Simulation summary

Within HSE, monoclinic Pd3IrGe4 (C2/m, No. 12) (fixed Co3IrGe4 cell) is found to have a calculated band gap of 0.0 eV.

In the lab, Al4SiC4 (P63mc) shows a volume of 11.20 Å³/atom (298 K, diffraction). Within r²SCAN, α-Al4SiC4 is found to have a volume of 11 Å³ per atom.